DFT results

ordered Ge0.5Si0.5S2 (space group No. 82) | r2SCAN meta-GGA | cell volume per atom 23 Å³ per atom
Cs2SiO4H2 (space group No. 2) | r2SCAN meta-GGA | net spin moment 0.0 μ_B/atom
Sn2Co21B6 (space group No. 225) | r2SCAN+DMFT at 600 K with a fixed double counting | magnetic-ion contribution to the states at the poorer edge of the DMFT gap (0 if there is no gap or a wide band sets it) 0.00 % | site-averaged persistent magnetic moment μ_Co in DMFT 0.34 Bohr magnetons
RhFeS4 (001) (space group No. 14) | r2SCAN meta-GGA | ionisation energy 4.9 eV
In2Ag2SeS3 (space group No. 5) | r2SCAN+rVV10 | B0 58 GPa
beta-Si3N4 (space group No. 176) | derived from diffusion Monte Carlo on cohesion (with LDA's fixed nodes) and from the RPA on formation and cohesion (on r2SCAN's orbitals) | amount by which the random phase approximation underestimates the cohesive energy 0.23 eV atom⁻¹
CuZr3O (space group No. 63) | r2SCAN meta-GGA | shear modulus G 69 GPa | elastic modulus (E) 180 GPa
Cu3Mo2O9 (space group Pnma) | r2SCAN meta-GGA | net spin moment 0.0 μ_B/atom
InRhAu2 (space group No. 123) | r2SCAN, quasi-harmonic to first order | αc (300 K, r²SCAN) 14.0 ppm/K
Ga2CuSc3 (01-11) (space group No. 164) | r2SCAN meta-GGA | surface energy 1.4 J/m2
Al2Ga4O9 (space group No. 2) | DD-RSH-CAM with spin-orbit coupling | calculated smallest vertical gap relative to the band gap Eg, both from DD-RSH-CAM 0.03 eV
D03 GaFe3 (space group No. 225), double counting: fixed, bands: pbesol, kelvin: 600 | PBEsol+DMFT at 600 K with a fixed double counting | magnetic-ion contribution to the states at the poorer edge of the DMFT gap (0 if there is no gap or a wide band sets it) 0.00 % | site-averaged persistent magnetic moment μ_Fe in DMFT 1.34 Bohr magnetons
CoFe4SiB2 (space group No. 140) | r2SCAN meta-GGA | net spin moment 1.3 μ_B/atom [lab value: CoFe4SiB2 (alloy, tetragonal Cr5B3 type, I4/mcm): saturation moment per atom = 0.905 μB (5 K, SQUID magnetometry)]
ordered Cd0.8Zn0.2Se (space group No. 36) | HSE06+D3 | net spin moment 0.0 μ_B/atom
Nb5Sr2O9 (space group No. 123) | DFT (PBEsol) | shear modulus G 105 GPa | elastic modulus (E) 267 GPa
tetragonal SiS2 (space group No. 122) | r2SCAN meta-GGA | cell volume per atom 22 Å³ per atom [lab value: volume = 21.34 Å³/atom (diffraction)]
monoclinic NaSbS2 | r2SCAN+rVV10 | ΔEf -0.8 eV atom⁻¹
TlY2LiO (100) (space group No. 123) | r2SCAN meta-GGA | surface energy 1.1 J/m2
Dy4NiHg (space group F-43m), (100) surface, no spin | r2SCAN meta-GGA | surface energy 1.2 J/m2
SnTiCa2Ge2O10 (space group No. 2) | r2SCAN meta-GGA | calculated energy band gap 3.7 eV
Zr2S3 (space group P21/m), no spin | r2SCAN meta-GGA | ΔEf -1.9 eV atom⁻¹
PbAg2GeS4 (110) (space group No. 40) | r2SCAN meta-GGA | surface energy 0.3 J/m2
BiCoTi (space group No. 216) | r2SCAN meta-GGA (remark: with spin-orbit coupling) | energy relative to competing phases 48 meV atom⁻¹
Ba2BO3Br (space group No. 164) | r2SCAN meta-GGA | net spin moment 0.0 μ_B/atom